When the tin carbide Sn5C3 in Cm is calculated with PET-OMat-S (machine-learned potential) (remark: without LO-TO splitting), the highest-frequency Γ mode without LO–TO splitting is 508 cm^-1.
When the niobium zirconium oxide NbZr3O8 in R-3m is calculated with SevenNet-0 (machine-learned potential) (remark: without LO-TO splitting), the highest-frequency Γ mode without LO–TO splitting is 497 cm^-1.
We ran SevenNet-l3i5+D3(BJ) (machine-learned potential) on α-gallia (under 1.5 GPa pressure) and found that its V/N is 9.8 A^3/atom. Measurements on Ga2O3 (C2/m) at ambient pressure find a volume of 10.44 Å³/atom (273 K, diffraction).
When intermetallic WAl in Cmmm is calculated with DFT-LDA, the V/N is 14.8 A^3/atom.
We ran RPBE+SOC on ordered AgTa0.5Nb0.5S3 in P4/m (under 6 GPa pressure) and found that its N(E) within ~0.2 eV of E_F is 0.218 states/eV per atom.
We ran PET-OMat-S (machine-learned potential) on ordered W0.5Mo0.5Ge0.5Si1.5 in Cm (uniaxial strain ε = +1.5% along [100]) and found that its V/N is 14.2 A^3/atom.
When the indium telluride InTe2 in P-3m1 (+2% biaxial strain in (001), no Poisson relaxation) is calculated with r2SCAN meta-GGA, the calculated band-gap energy is 0.00 eV.
We ran PET-MAD-S 1.6 (machine-learned potential) on ordered CdS0.4Se0.2Te0.4 in R3m (uniaxial strain ε = -2.25% along [0001]) and found that its lowest zone-center optical phonon frequency (negative if imaginary) is 14.88 cm^-1.
When KLiBi2O6 in R3 is calculated with DFT (PBEsol), the average electron effective mass is 0.98 m_0.
We ran GFN1-xTB (tight binding) on MnP-type NiSi in Pnma (remark: doubtful: it relaxed to a cell whose proportions differ from the given one's by over 8%) and found that its V/N is 13.9 A^3/atom. In the lab, it shows a volume of 12.15 Å³/atom (diffraction).
We ran HSE06@PBE on the zirconium tin platinum selenide ZrSnPtSe6 in R3 (-1.6% equibiaxial strain in (0001)) and found that its calculated direct gap E_g,dir is 1.848 eV.
We ran HSE06@PBE on a sheet of tungsten telluride (WTe2) (uniaxial strain ε_xx = +3%, x ∥ shortest lattice vector) and found that its calculated band-gap energy is 1.47 eV.